Calculated properties

Sc5AlN6 (C2/m), +2% biaxial strain in the (001) plane by DFT-PBE → distance from Al to its farthest first-shell neighbor 2.219 Å, strain along the (001) plane normal -0.811 %
cubic BaTiO3 (Pm-3m), -2% biaxial strain in the (111) plane by rigid-ion Morse (force field) → average volume per atom 12.4 Å^3/atom; vs observed: unstrained BaTiO3 (Pm-3m): volume 13.61 Å³/atom (diffraction)
trigonal Cu2 Ga1 O4 Sc1 (P-3m1, #164), with the lattice vectors of Cu2GaAlO4 by DFT-PBEsol → bulk modulus K 241 GPa
trigonal Cd1 Hg1 Te3 Zn1 (P3m1, #156) by MACE-MPA-0 (machine-learned potential) → formation enthalpy -0.37 eV per atom
rhombohedral Se1 Te1 Zr1 (R3m, #160) by DFT-PBEsol (remark: doubtful) → electronic DOS in a window of about ±0.2 eV centered on the Fermi energy 0.343 states/eV per atom
monoclinic Cu2GeS3 (Cc), -1% biaxial strain in the (001) plane by DFT-PBEsol → energy difference ΔE with respect to the unstrained lattice 2.097 meV per atom, mean in-plane stress σ∥ (positive = tensile) -1.733 GPa
MgZnHg6SeSTe6 (R3m), +1.5% biaxial strain in the (0001) plane by DFT-PBEsol → energy difference ΔE with respect to the unstrained lattice 2.973 meV per atom, mean in-plane stress σ∥ (positive = tensile) 1.034 GPa
NbZrTi2O8 (Pmm2) by DFT-PBEsol → largest on-site spin moment 0.279 Bohr magnetons
wurtzite GaN (P63mc, #186), -1% axial strain in the [0001] direction by GW (G0W0@PBE) → computed energy band gap 3.17 eV; vs observed: unstrained GaN (wurtzite, P63mc): band gap 3.39 eV (298 K)
ScIn2GaO6 (R3), -2% biaxial strain in the (0001) plane by DFT-PBE → computed Eg^dir 2.511 eV
tetragonal Ag1 La1 O6 V2 (P4/mmm, #123), pressure: 8 GPa by DFT-PBE → a-axis length 3.796 Å, lattice constant c 7.603 Å, D_calc 6.738 g/cc, mean nearest-neighbor separation 2.038 Å, average distance from the V site to its 6 nearest neighbors 1.904 Å
AlB4N5 (R3m) by DFT-PBEsol → electron effective mass 0.50 m₀
trigonal Re1 S3 Se1 W1 (P3m1, #156) by DFT (LDA) → total magnetic moment per atom 0.05 μB/atom
monoclinic S8 Sn1 Ti1 Zr2 (P2/m, #10), +1.5% axial strain in the [100] direction by PBE+D3(BJ) → average volume per atom 21.3 Å^3/atom
chalcopyrite AgGaTe2 by DFT-PBEsol → shear modulus (VRH average) 18.25 GPa, Young's modulus E in the Hill approximation 48.71 GPa, elastic stiffness c11 65.72 GPa, elastic stiffness c12 41.59 GPa, elastic stiffness c13 41.45 GPa
orthorhombic Cl1 I1 Tl2 (Amm2, #38) by DFT-PBEsol → average volume per atom 33.9 Å^3/atom